Computed values

PdTe2 (P-3m1) (at 1 GPa) was studied in GGA-PBE, where its density of states within about 0.2 eV of the Fermi level equals 0.499 states/eV per atom. TiSrO3 (P4mm) was studied in PBE0, where its computed band gap equals 4.07 eV. When TiSrO3 (perovskite) is measured, the band gap is 3.2 eV (approximate value). InScO3 (R32) ((0001) plane strained biaxially by -3%) was studied in GGA-PBE, where its energy relative to the unstrained cell equals 23.26 meV/atom and its mean in-plane stress, positive in tension equals -9.943 GPa. ordered Cd0.625Zn0.375S (Cm) was studied in GGA-PBE, where its hole mass (harmonic mean over directions) equals 0.352 m_e. Within PET-OMAD-S (machine-learned potential), GaZrHf (Ima2) is found to have a volume of 19.4 Å³ per atom. Within GFN1-xTB (tight binding), ordered Sn0.5Ge0.5 (Imm2) ((001) plane strained biaxially by -0.5%) is found to have an energy relative to the unstrained cell of 0.343 meV/atom and a mean in-plane stress, positive in tension of -0.415 GPa. Within GGA-PBEsol, Mg4CaBaAs4 (P2/m) ((001) plane strained biaxially by -1.6%) is found to have a volume of 24.2 Å³ per atom. Within GGA-PBE, TaTiC2 (P4/mmm) is found to have a density of states within about 0.2 eV of the Fermi level of 0.301 states/eV per atom and a mean Fermi velocity of 6.730 10⁵ m/s. Within PET-OMat-S (machine-learned potential), Si4C3Ge (P6_3mc) is found to have a volume of 12.8 Å³ per atom. Within r2SCAN meta-GGA, fluorite TiO2 is found to have a volume of 9.2 Å³ per atom. As measured, TiO2 (P42/mnm) has a volume of 10.40 Å³/atom (diffraction). wurtzite GaN (P6_3mc) ((11-20) plane strained biaxially by +0.8%) was studied in GGA-PBEsol, where its lowest optical phonon at the zone centre (negative if imaginary) equals 136.1 cm⁻¹, its mean electronic relative permittivity equals 5.974 and its long-wavelength refractive index (mean over directions) equals 2.444. Measurements on unstrained GaN (P63mc) find an electronic permittivity of 5.3. Measurements on unstrained GaN (wurtzite, P63mc) find a refractive index of 2.3 (300 K). Within r2SCAN meta-GGA, ordered In0.4Ga0.6N (R3m) is found to have a computed band gap of 0.51 eV. In the lab, In0.4Ga0.6N (alloy, P63mc) shows a band gap of 2.05 eV (film, optical transmission).